Calculated properties

We ran PBEsol on r2SCAN geometries on rhodium aluminide (RhAl) in Pm$\bar{3}$m, cubic and found that its formation energy per atom is -1.09 eV/atom. When it is measured, the formation enthalpy is -212.7 kJ/mol (powder, direct synthesis calorimetry).

When NbSi2 in P6222 is calculated with DFT-r2SCAN, the formation energy per atom is -0.54 eV/atom. In the lab, it shows a formation enthalpy of -161 kJ/mol, or -0.557 eV per atom (at 298 K).